## tetragonal YMnBi2 [P4/nmm, No. 129]
r2SCAN results
largest atomic moment: 4.24 μB
magnetisation: 0.00 T
size of the spin polarisation at Fermi level: 0.00 %
lead of parallel spins over the best other order: -4 meV per magnetic atom

## monoclinic Ba2NiGe2 [P21/m, No. 11]
r2SCAN results
largest atomic moment: 0.27 μB
magnetisation: 0.00 T
size of the spin polarisation at Fermi level: 0.00 %
lead of parallel spins over the best other order: -9 meV per magnetic atom

## orthorhombic Mn2P [Pnma, No. 62]
r2SCAN results
remark: the magnetic order is undecided
largest atomic moment: 3.14 μB
magnetisation: 1.65 T
size of the spin polarisation at Fermi level: 45 %
lead of parallel spins over the best other order: 4 meV per magnetic atom
experimental value: Mn2P (hexagonal, P-62m): ordered moment 0.02 μB (for Mn, 4.2 K, Mn I site)

## monoclinic K4Ti3Cl10 [P21/c, No. 14]
r2SCAN+U results
largest atomic moment: 1.52 μB
magnetisation: 0.00 T
lead of parallel spins over the best other order: -39 meV per magnetic atom

## monoclinic Ca11Co8PdGe12O48 [C2, No. 5]
r2SCAN+U results
largest atomic moment: 3.07 μB
magnetisation: 0.00 T
lead of parallel spins over the best other order: -10 meV per magnetic atom

## C15 TiFe2 [Fd-3m, No. 227]
r2SCAN results
largest atomic moment: 2.49 μB
magnetisation: 0.99 T
size of the spin polarisation at Fermi level: 6 %
experimental value: TiFe2 (P63/mmc): ordered moment 1.4 μB (for Fe, the largest, on the 6h site, at 4 K)

## tetragonal Y16CdSi11 [P-4, No. 81]
r2SCAN results
remark: the magnetic order is undecided
largest atomic moment: 0.14 μB
magnetisation: 0.03 T
size of the spin polarisation at Fermi level: 50 %

## Co3NiIr2 [C2/m]
r2SCAN results
largest atomic moment: 2.10 μB
magnetisation: 1.18 T
size of the spin polarisation at Fermi level: 60 %
lead of parallel spins over the best other order: 53 meV per magnetic atom

## tetragonal Sr6MgFe2WO14 [P4, No. 75]
r2SCAN+U results
remark: the magnetic order is undecided
largest atomic moment: 3.68 μB
magnetisation: 0.30 T
lead of parallel spins over the best other order: 0.0 meV per magnetic atom

## monoclinic Fe2W2MoO12 [C2/c, No. 15]
r2SCAN+U results
largest atomic moment: 4.05 μB
magnetisation: 0.00 T
lead of parallel spins over the best other order: -5 meV per magnetic atom

## trigonal TiV4MoO9 [P3, No. 143]
HSE06 results
largest atomic moment: 1.92 μB
magnetisation: 0.15 T
lead of parallel spins over the best other order: -148.5 meV per magnetic atom

## trigonal Y12Hf11WN24 [P-3m1, No. 164]
r2SCAN results
remark: the magnetic order is undecided
largest atomic moment: 0.23 μB
magnetisation: 0.01 T
size of the spin polarisation at Fermi level: 9 %
lead of parallel spins over the best other order: -1 meV per magnetic atom

## rhombohedral BaNi2V2O8 [R-3, No. 148]
r2SCAN+U results
largest atomic moment: 1.68 μB
magnetisation: 0.00 T
lead of parallel spins over the best other order: -24 meV per magnetic atom
experimental value: ordered moment 1.55 μB (for Ni, 8 K, neutron powder diffraction)

## orthorhombic GdHfTaO6 [Pna21, No. 33]
r2SCAN results
remark: the magnetic order is undecided
largest atomic moment: 6.88 μB
magnetisation: 0.00 T
lead of parallel spins over the best other order: 0.0 meV per magnetic atom

## Tc3Co [Pmm2]
r2SCAN results
largest atomic moment: 1.53 μB
magnetisation: 0.01 T
size of the spin polarisation at Fermi level: 1 %
lead of parallel spins over the best other order: -53 meV per magnetic atom

## rhombohedral Lu3HfCo7Ga [R3m, No. 160]
r2SCAN results
largest atomic moment: 1.60 μB
magnetisation: 0.51 T
size of the spin polarisation at Fermi level: 13 %
lead of parallel spins over the best other order: 11 meV per magnetic atom

## NiWO4 [P2/c]
r2SCAN+U+rVV10 results
largest atomic moment: 1.70 μB
magnetisation: 0.00 T
lead of parallel spins over the best other order: -8 meV per magnetic atom
experimental value: ordered moment 2.25 μB (single crystal, for Ni, single-crystal neutron diffraction)

## LiOsO4 [Cmmm]
r2SCAN results
largest atomic moment: 0.36 μB
magnetisation: 0.00 T
lead of parallel spins over the best other order: -59 meV per magnetic atom

## BaCr5Te2Se6 [C2/m]
r2SCAN results
remark: the magnetic order is undecided
largest atomic moment: 3.14 μB
magnetisation: 0.00 T
size of the spin polarisation at Fermi level: 0.00 %
lead of parallel spins over the best other order: -3 meV per magnetic atom

## Y4Ga2SiSb [Cmcm]
r2SCAN results
remark: the magnetic order is undecided
largest atomic moment: 0.11 μB
magnetisation: 0.04 T
size of the spin polarisation at Fermi level: 8 %

## Ti2FeNi13Zn8Ga2Al4 [Amm2]
r2SCAN results
remark: the magnetic order is undecided
largest atomic moment: 1.82 μB
magnetisation: 0.04 T
size of the spin polarisation at Fermi level: 0.00 %
lead of parallel spins over the best other order: 1 meV per magnetic atom

## trigonal Mn4Se3Br2 [P-3m1, No. 164]
r2SCAN+rVV10 results
largest atomic moment: 4.31 μB
magnetisation: 0.00 T
lead of parallel spins over the best other order: -112 meV per magnetic atom

## tetragonal VW3Hg [P4/nmm, No. 129]
r2SCAN results
largest atomic moment: 1.62 μB
magnetisation: 0.24 T
size of the spin polarisation at Fermi level: 21 %
lead of parallel spins over the best other order: 24 meV per magnetic atom

## orthorhombic Fe3V2O8(AsO4) [Cmcm, No. 63]
r2SCAN+U results
largest atomic moment: 3.99 μB
magnetisation: 0.00 T
lead of parallel spins over the best other order: -24 meV per magnetic atom

## RbNi14Cu7Zn5Te2 [P4mm]
r2SCAN results
remark: the magnetic order is undecided
largest atomic moment: 0.75 μB
magnetisation: 0.13 T
size of the spin polarisation at Fermi level: 31 %
lead of parallel spins over the best other order: 0.0 meV per magnetic atom

## rhombohedral VPt2N [R3m, No. 160]
r2SCAN results
remark: the magnetic order is undecided
largest atomic moment: 0.32 μB
magnetisation: 0.04 T
size of the spin polarisation at Fermi level: 9 %

## orthorhombic Mn2Pd5Sn [Pbam, No. 55]
r2SCAN results
largest atomic moment: 4.24 μB
magnetisation: 0.00 T
size of the spin polarisation at Fermi level: 0.00 %
lead of parallel spins over the best other order: -5 meV per magnetic atom

## triclinic Mg7Be15In2Te24 [P1, No. 1]
HSEsol results
largest atomic moment: 0.21 μB
magnetisation: 0.02 T

## Rh2CoSb [I4/mmm]
r2SCAN results
largest atomic moment: 1.98 μB
magnetisation: 0.44 T
size of the spin polarisation at Fermi level: 5 %
lead of parallel spins over the best other order: 110 meV per magnetic atom
experimental value: ordered moment 1.95 μB (single crystal, for Co, 25 K, XMCD sum rules), saturation moment per atom 0.65 μB (tetragonal D0_22 Heusler, single crystal, 2 K, magnetometry)

## orthorhombic Sr3CoNbO7 [Aea2, No. 41]
HSE06 results
largest atomic moment: 2.93 μB
magnetisation: 0.00 T
lead of parallel spins over the best other order: -174 meV per magnetic atom

## FeSiO3 [P21/c]
r2SCAN+U results
largest atomic moment: 3.48 μB
magnetisation: 0.00 T
lead of parallel spins over the best other order: -2 meV per magnetic atom

## monoclinic CsCo20As6 [Cm, No. 8]
r2SCAN results
remark: the magnetic order is undecided
largest atomic moment: 1.95 μB
magnetisation: 0.22 T
size of the spin polarisation at Fermi level: 3 %
lead of parallel spins over the best other order: -7 meV per magnetic atom